First-principles data

crystal, space group, case, method, remark, result, measured
Gd2Co3Sn5, Ibam, -, PBE+U, -, net moment 1.37 μB/atom, -
In4GaAs3Sb2, #8, -, PET-OMAD-S+D3(BJ) (machine-learned potential), -, volume 28.4 Å³/atom, -
geversite (platinum diantimonide), -, -, DFT-r2SCAN, -, volume 22.9 Å³/atom, volume 22.28 Å³/atom (diffraction)
wurtzite InSb, P63mc, -, revPBE, -, volume 37.0 Å³/atom, InSb (F-43m): volume 34.12 Å³/atom (diffraction)
rock-salt scandium(III) nitride, #225, -3% biaxial strain in the (001) plane, DFT-PBEsol, -, lowest optical phonon at the zone centre (negative if imaginary) 219.1 cm⁻¹, -
YLuTa2O8, #3, "+2.4% biaxial strain in the (010) plane, other dimensions held", DFT-r2SCAN, -, "hole mass (harmonic mean over directions) 1.468 m_e; energy relative to the unstrained cell 17.85 meV/atom; mean in-plane stress, positive in tension 9.837 GPa", -
Al2O2Se, #139, -, WC, doubtful: it includes the strain energy of another functional's geometry, energy of formation -1.94 eV/atom, -
RuCoNi2Al4, #166, -, DFT-r2SCAN, -, density of states within about 0.2 eV of the Fermi level 0.229 states/eV per atom; spin polarisation near the Fermi level 27.06 %; largest spin moment on one atom 1.231 μB, -
β-lithium aluminide, #227, -, DFT-PBE, -, energy of formation -0.19 eV/atom, formation enthalpy -48.1 kJ/mol (298 K)
InGa4YN6, P3m1, -0.5% biaxial strain in the (0001) plane, DFT-PBEsol, -, strain normal to the (0001) plane 0.304 %, -
Al2SeS, -, sheet, DFT-PBE, -, lowest optical phonon at the zone centre (negative if imaginary) 72.03 cm⁻¹, -
alpha-quartz silicon(IV) oxide, -, "+1.5% biaxial strain in the (11-20) plane, other dimensions held", Tersoff (force field), -, "energy relative to the unstrained cell 3.130 meV/atom; mean in-plane stress, positive in tension 2.424 GPa", -